r²SCAN+U run on delafossite CoPdO2 (R-3m) finished: shear modulus of a randomly oriented polycrystal = 97.8 GPa, E_iso = 257 GPa, Poisson's ratio (polycrystalline average) = 0.312, single-crystal elastic constant C11 = 350 GPa, single-crystal elastic constant C12 = 129 GPa, single-crystal elastic constant C13 = 134 GPa
vdW-DF-cx run on orthorhombic CrAs finished: Cr spin moment = 1.94 μ_B, As spin moment = 0.01 μ_B; vs experiment: ordered moment 1.67 μB (MnP type, for Cr, double-helix order)
PBE0 run on CuSO4·5H2O (P-1) finished: a-axis lattice constant = 5.958 angstrom, lattice constant b = 6.053 angstrom, cell length c = 11.049 angstrom, interaxial angle alpha = 77.72 deg, unit-cell angle β = 82.23 deg, angle between the a and b axes = 73.15 deg; vs experiment: a = 5.968, b = 6.096, c = 10.637 Å (single crystal, 100 K, single-crystal X-ray diffraction, on the paper's own axes)
r²SCAN+U run on Gd-211 (BaGd2CuO5) finished: mean atomic volume = 14 Å³/atom; vs experiment: volume 14.16 Å³/atom (diffraction)
PBE0 run on sulvanite Cu3VS4 (P-43m) finished: calculated electronic band gap = 2.8 eV; vs experiment: optical gap 1.3 eV (at an unstated temperature, by infrared absorption)
rVV10 run on cubic Co2TiGa (Fm-3m) finished: Co spin moment = 0.62 μ_B
revPBE+D3 run on orthorhombic SmBiW2O9 (Pnma) finished: mean atomic volume = 14 Å³/atom; vs experiment: volume 14.09 Å³/atom (293 K, diffraction)
RPBE run on cubic Cu3N finished: calculated minimum vertical gap between the valence and conduction bands = 0.85 eV; vs experiment: Cu3N (Pm-3m): smallest direct gap 2.15 eV (film, deposited in pure N2 at 5.0 Pa, Tauc plot)